compound	space group	system	functional	remark	atomic volume [A^3/atom]	experiment
orthorhombic Bi2SnZn	Pmmn, orthorhombic	[001] axis strained uniaxially by -2%	PBEsol	-	27	-
triclinic C18H10Cl2O2S2	P-1, triclinic	P = 0.5 GPa	PET-MAD-S 1.6+D3(BJ) (machine-learned potential)	-	11	C18H10Cl2O2S2 (P-1) at ambient pressure: volume = 11.20 Å³/atom (130 K, diffraction)
orthorhombic ordered Mg0.25Hg0.75Te	Amm2, orthorhombic	-	r2SCAN	-	35	-
trigonal Se6SnTi2	P-31m, trigonal	-	rev-vdW-DF2	-	23	-
rhombohedral S2Sb2Se	R-3m, rhombohedral	-	PET-MAD-S 1.6+D3(BJ) (machine-learned potential)	-	25	-
orthorhombic Mg3OSi	Imma, orthorhombic	-	PBEsol	-	15	-
rhombohedral Cr2KO8RbSr	R3m, rhombohedral	-	r2SCAN+rVV10	-	15	-
orthorhombic Au2V	Cmcm, orthorhombic	[100] axis strained uniaxially by -4.5%	HSE06	doubtful	17	unstrained Au2V (Cmcm): volume = 15.93 Å³/atom (diffraction)